Calculated properties

We ran GGA-PBEsol on Re substituting for Pt (4-fold site) in Pt2Si (P31m) (1 in 18) and found that its a-axis length is 6.418 Å, its lattice constant c is 3.606 Å, its average distance from the dopant site to its 4 nearest neighbors is 2.411 Å and its change in average atomic volume is 0.379 %. When Cu substituting for Si in Hf5Si3 (P63/mcm) (1 in 12) is calculated with r²SCAN, the a-axis length is 7.854 Å, the lattice constant c is 5.503 Å, the average distance from the dopant site to its 11 nearest neighbors is 2.882 Å and the change in average atomic volume is 0.100 %. When trigonal In4AsSb3 (No. 156) is calculated with r²SCAN, the a-axis length is 4.547 Å and the lattice constant c is 14.98 Å. When a substitutional Re impurity at the Sn site in NiAs-type AuSn (site fraction 1/16) is calculated with r²SCAN, the a-axis length is 4.322 Å, the lattice constant c is 5.622 Å, the average distance from the dopant site to its 6 nearest neighbors is 2.775 Å and the change in average atomic volume is -1.166 %. When orthorhombic Ti2WCuAl8 (No. 38) is calculated with r²SCAN, the a-axis length is 7.997 Å, the unit-cell edge length b is 3.854 Å and the lattice constant c is 11.79 Å. When tetragonal Y3PdZn2 (No. 123) is calculated with r²SCAN, the a-axis length is 3.546 Å, the lattice constant c is 10.57 Å, the D_calc is 6.293 g/cm^3, the mean nearest-neighbour distance is 3.048 Å and the shortest interatomic distance d_min is 3.038 Å. When Re substituting for Mg in wolframite-type MgMoO4 (P2/c) (1 in 4) is calculated with r²SCAN, the a-axis length is 4.656 Å, the unit-cell edge length b is 5.658 Å, the lattice constant c is 4.991 Å, the average distance from the dopant site to its 6 nearest neighbors is 2.009 Å and the change in average atomic volume is 0.899 %. We ran GGA-PBEsol on arsenic on the oxygen site (As_{O}) (5-fold site) in orthorhombic lanthanum ferrite (No. 62) (1 in 24) and found that its a-axis length is 5.440 Å, its unit-cell edge length b is 7.849 Å, its lattice constant c is 5.475 Å, its average distance from the dopant site to its 2 nearest neighbors is 2.202 Å and its change in average atomic volume is 5.023 %. We ran r²SCAN on tungsten on the chromium site (W_{Cr}) in β-dichromium nitride (No. 162) (1 in 18) and found that its a-axis length is 4.761 Å, its lattice constant c is 4.416 Å, its average distance from the dopant site to its 3 nearest neighbors is 2.024 Å and its change in average atomic volume is 1.826 %. When orthorhombic CaZn3In (No. 42) is calculated with r²SCAN, the a-axis length is 6.002 Å, the unit-cell edge length b is 6.014 Å, the lattice constant c is 11.43 Å, the D_calc is 5.649 g/cm^3, the mean nearest-neighbour distance is 2.691 Å and the average nearest-neighbor distance around In (CN = 5) is 2.708 Å. We ran r²SCAN on trigonal Mg3Y3IrCuZn (No. 143) and found that its a-axis length is 7.580 Å and its lattice constant c is 3.910 Å. When orthorhombic ScPtGaAl (No. 36) is calculated with r²SCAN, the a-axis length is 4.187 Å, the unit-cell edge length b is 9.748 Å, the lattice constant c is 6.679 Å, the D_calc is 8.205 g/cm^3, the mean nearest-neighbour distance is 2.593 Å and the shortest interatomic distance d_min is 2.527 Å. We ran r²SCAN on Zn2Sn2P3Sb (C2) and found that its a-axis length is 13.00 Å, its unit-cell edge length b is 5.811 Å, its lattice constant c is 5.822 Å and its β (conventional cell) is 116.6 °. We ran r²SCAN on platinum on the nickel site (Pt_{Ni}) in orthorhombic YRh2NiSi2 (No. 74) (1 in 6) and found that its a-axis length is 7.142 Å, its unit-cell edge length b is 9.167 Å, its lattice constant c is 5.561 Å, its average distance from the dopant site to its 4 nearest neighbors is 2.431 Å and its change in average atomic volume is 1.274 %. We ran r²SCAN on CdSnGe2O7 (Imma) and found that its a-axis length is 6.676 Å, its unit-cell edge length b is 7.027 Å and its lattice constant c is 9.906 Å. We ran r²SCAN on Co2AuSi4 (R-3m) and found that its a-axis length is 3.676 Å and its lattice constant c is 24.72 Å. We ran r²SCAN on strontium on the yttrium site (Sr_{Y}) (site 1 of 3) in monoclinic Y3Sc2InN6 (No. 5) (1 in 9) and found that its a-axis length is 5.864 Å, its unit-cell edge length b is 10.08 Å, its lattice constant c is 5.821 Å, its average distance from the dopant site to its 6 nearest neighbors is 2.501 Å and its change in average atomic volume is 1.325 %. When hexagonal gallium(III) sulfide is calculated with HSE, the a-axis length is 6.522 Å and the lattice constant c is 18.16 Å. Experiment gives it a = 6.385, c = 18.04 Å (diffraction structure determination). We ran r²SCAN on Si4CGe3 (P-4m2) and found that its a-axis length is 3.700 Å, its lattice constant c is 10.58 Å, its D_calc is 3.925 g/cm^3, its mean nearest-neighbour distance is 2.247 Å and its average nearest-neighbor distance around Ge (CN = 4) is 2.342 Å. We ran r²SCAN on Ru9Ir5 (P3m1) and found that its a-axis length is 2.715 Å and its lattice constant c is 30.18 Å. When Zr substituting for Sc (site 3 of 3) in Sc3In2Al3N8 (R3m) (11.1% Zr) is calculated with r²SCAN, the a-axis length is 3.101 Å, the lattice constant c is 60.91 Å, the average distance from the dopant site to its 6 nearest neighbors is 2.211 Å and the change in average atomic volume is 0.372 %. We ran r²SCAN on rhombohedral SrPdBi2O6 (No. 146) and found that its a-axis length is 5.916 Å and its lattice constant c is 14.81 Å. When selenium on the sulfur site (Se_{S}) (site 4 of 5) in triclinic Ga8Te3S5 (No. 1) (1 in 10) is calculated with rVV10, the a-axis length is 3.871 Å, the unit-cell edge length b is 6.698 Å, the lattice constant c is 16.68 Å, the average distance from the dopant site to its 3 nearest neighbors is 2.548 Å and the change in average atomic volume is 0.939 %. We ran r²SCAN on antimony on the tin site (Sb_{Sn}) in tetragonal ZrNbSn (No. 139) (1 in 10) and found that its a-axis length is 4.052 Å, its lattice constant c is 15.53 Å, its average distance from the dopant site to its 9 nearest neighbors is 2.925 Å and its change in average atomic volume is -0.050 %. We ran GGA-PBEsol on Ti substituting for Mn in Mn2AlB2 (P4/mbm) (1 in 12) and found that its a-axis length is 5.565 Å, its lattice constant c is 2.841 Å, its average distance from the dopant site to its 6 nearest neighbors is 2.220 Å and its change in average atomic volume is 2.027 %. We ran r2SCAN+D3(BJ) on selenium on the tellurium site (Se_{Te}) (site 5 of 5) in triclinic Bi4STe5 (No. 1) (1 in 15) and found that its a-axis length is 4.318 Å, its unit-cell edge length b is 7.470 Å, its lattice constant c is 10.62 Å, its average distance from the dopant site to its 3 nearest neighbors is 2.891 Å and its change in average atomic volume is -1.254 %. We ran r²SCAN on Zr substituting for Hf in Sc4HfN4 (I4/m) (1 in 4) and found that its a-axis length is 7.174 Å, its lattice constant c is 4.512 Å, its average distance from the dopant site to its 4 nearest neighbors is 2.255 Å and its change in average atomic volume is 0.302 %. We ran GGA-PBEsol on Ni2AuZn (I-4m2) and found that its a-axis length is 3.731 Å, its lattice constant c is 7.263 Å, its D_calc is 12.48 g/cm^3, its mean nearest-neighbour distance is 2.603 Å and its shortest interatomic distance d_min is 2.603 Å. When gallium on the platinum site (Ga_{Pt}) (10-fold site) in tetragonal Pt8Al21 (No. 88) (1 in 16) is calculated with r²SCAN, the a-axis length is 13.01 Å, the lattice constant c is 10.66 Å, the average distance from the dopant site to its 10 nearest neighbors is 2.744 Å and the change in average atomic volume is 0.473 %. When boron on the silicon site (B_{Si}) in orthorhombic Zn2SiO5 (No. 44) (1 in 4) is calculated with r²SCAN, the a-axis length is 7.669 Å, the unit-cell edge length b is 10.95 Å, the lattice constant c is 5.048 Å, the average distance from the dopant site to its 4 nearest neighbors is 1.477 Å and the change in average atomic volume is -2.387 %. We ran HSE on magnesium on the strontium site (Mg_{Sr}) (6-fold site) in tetragonal tristrontium silicate (No. 130) (1 in 12) and found that its a-axis length is 7.092 Å, its lattice constant c is 10.50 Å, its average distance from the dopant site to its 6 nearest neighbors is 2.429 Å and its change in average atomic volume is -0.698 %. We ran HSE on Pb3Sn2SeTe4 (I4/mmm) and found that its a-axis length is 4.521 Å, its lattice constant c is 31.93 Å, its D_calc is 7.372 g/cm^3, its mean nearest-neighbour distance is 3.148 Å and its shortest interatomic distance d_min is 3.041 Å.